DFT results

Q: What does rev-vdW-DF2 give for tetragonal SrFe2As2 in I4/mmm, no. 139?
A: The calculated electronic band gap is 0.0 eV.

Q: What does HSE06 give for α-Li2O?
A: The atomic volume is 8 Å³/atom.
In experiments on it, the volume is 8.18 Å³/atom (diffraction).

Task: estimate the PBEsol result for rock-salt NaBr in Fm-3m (remark: without LO-TO splitting).
Answer: highest optical phonon frequency at Γ 136 cm-1
Experimentally, NaBr (Fm-3m) has a highest zone-centre phonon of 135 cm⁻¹ (film, far-infrared transmission).

Task: estimate the AM05 result for EuCd2P2 in P-3m1.
Answer: net spin moment 1.4 Bohr magnetons per atom
Measurements on EuCd2P2 (P-3m1) find a saturation moment per atom of 1.38 μB (trigonal CaAl2Si2-type, 1.8 K, magnetometry).

Task: estimate the r2SCAN0 result for tetragonal Ca2MgSi2O7 in P-421m, no. 113.
Answer: isotropic modulus of rigidity 42.6 GPa, polycrystalline elastic modulus E 112 GPa, polycrystalline Poisson's ratio ν 0.315, single-crystal elastic constant C11 166 GPa, single-crystal elastic constant C12 92.3 GPa and single-crystal elastic constant C13 56.6 GPa
In experiments on it, the C11 is 175 GPa (295 K, piezoelectric resonance) and the C13 is 66 GPa (295 K, piezoelectric resonance).

Task: estimate the r2SCAN0 result for orthorhombic ZnSb in Pbca.
Answer: a 6.182 Å, b 7.736 Å and unit-cell parameter c 8.132 Å
Experiment gives it a = 6.162 Å (orthorhombic ZnSb, single crystal, 9 K, single-crystal XRD, on the paper's own axes).

Task: estimate the PBE0 result for orthorhombic Ni3V2O8 in Cmce, no. 64.
Answer: atomic volume 11 Å³/atom
As measured, it has a volume of 10.65 Å³/atom (diffraction).

Q: What does r2SCAN+D3 give for orthorhombic Re2P in Pnma, no. 62?
A: The atomic volume is 13 Å³/atom.
When it is measured, the volume is 13.62 Å³/atom (diffraction).

Q: What does revTPSS give for tetragonal Zn3P2S8 in P-4n2, no. 118?
A: The a is 7.868 Å and the unit-cell parameter c is 9.021 Å.
Measurements on it find a = 7.823, c = 9.053 Å (diffraction).

Q: What does r2SCAN give for ReO3-type ScF3?
A: The a is 4.028 Å.
When it is measured, a = 4.014 Å (295 K, powder X-ray diffraction).

Task: estimate the r2SCAN0 result for dreyerite (BiVO4).
Answer: calculated electronic band gap 4.8 eV

Q: What does rev-vdW-DF2 give for tetragonal K2ZnSn2Se6 in P4/ncc, no. 130?
A: The a is 8.165 Å and the unit-cell parameter c is 19.688 Å.
In the lab, K2ZnSn2Se6 (P4/ncc) shows a = 8.151, c = 19.57 Å (293 K, diffraction).

Task: estimate the optB86b-vdW result for RhSb3 in Im-3.
Answer: atomic volume 25 Å³/atom
Measurements on it find a volume of 24.59 Å³/atom (diffraction).

Q: What does CAM-B3LYP give for orthorhombic Ba3ThSe7 in Imm2, no. 44 (on the r2SCAN+rVV10 structure)?
A: The calculated electronic band gap is 4.5 eV.

Task: estimate the r2SCAN0 result for monoclinic ThC2.
Answer: atomic volume 16 Å³/atom
Experimentally, ThC2 (C2/c) has a volume of 14.69 Å³/atom (diffraction).

Task: estimate the r2SCAN result for AlB2-type YB2 in P6/mmm, no. 191.
Answer: a 3.301 Å and unit-cell parameter c 3.863 Å
Measurements on it find a = 3.304, c = 3.846 Å (AlB2 type).

Task: estimate the HSEsol result for wurtzite-derived Zn2PN3.
Answer: a 9.277 Å, b 5.412 Å and unit-cell parameter c 4.894 Å
Experiment gives it a = 9.378, b = 5.477, c = 4.924 Å (powder X-ray diffraction, on the paper's own axes).

Q: What does r2SCANh give for monoclinic KBaB5O9 in P21/c, no. 14?
A: The E_f is -2.8 eV atom⁻¹.

Q: What does LAK give for chalcopyrite ZnSiP2?
A: The single-crystal elastic constant C33 is 150 GPa, the single-crystal elastic constant C44 is 80.0 GPa and the single-crystal elastic constant C66 is 76.7 GPa.

Q: What does LDA give for tetragonal PtS?
A: The atomic volume is 18 Å³/atom.
Experimentally, it has a volume of 18.36 Å³/atom (diffraction).

Q: What does AM05 give for TiBr2 in P-3m1 (remark: it relaxed far from the starting structure)?
A: The a is 3.422 Å and the unit-cell parameter c is 10.509 Å.
In the lab, TiBr2 (P-3m1) shows a = 3.629, c = 6.492 Å (CdI2 type).

Q: What does AM05 give for β-AgI in P63mc, no. 186?
A: The atomic volume is 34 Å³/atom.
Experimentally, it has a volume of 34.03 Å³/atom (diffraction).

Task: estimate the BEEF-vdW result for rhombohedral MnPSe3 in R-3, no. 148.
Answer: atomic volume 26 Å³/atom

Q: What does PBE0 give for orthorhombic Ba2BiInS5 in Cmc21, no. 36?
A: The E_f is -1.4 eV atom⁻¹.